First-principles data

Task: estimate the r2SCAN meta-GGA result for RuCo$_{7}$ [No. 187].
Answer: net moment 1.67 μB per atom

Q: What does HSE06 hybrid DFT give for BaCoC$_{2}$O$_{6}$ [No. 166] (collinear AFM, moments changing sign from one (10-11) plane to the next)?
A: The net moment is 0.00 μB per atom.

Task: estimate the r2SCAN meta-GGA result for ReOF4 [C2/c].
Answer: net moment 0.17 μB per atom

Task: estimate the DFT (PBEsol) result for Cu$_{2}$MnSnS$_{4}$ [No. 39] (keeping the Cu$_{2}$HgSnS$_{4}$ lattice).
Answer: net moment 0.53 μB per atom
When unstrained Cu2MnSnS4 (I-42m) is measured, the saturation moment per atom is 0.5875 μB (in a saturating field, 1.4 K, vibrating-sample magnetometry).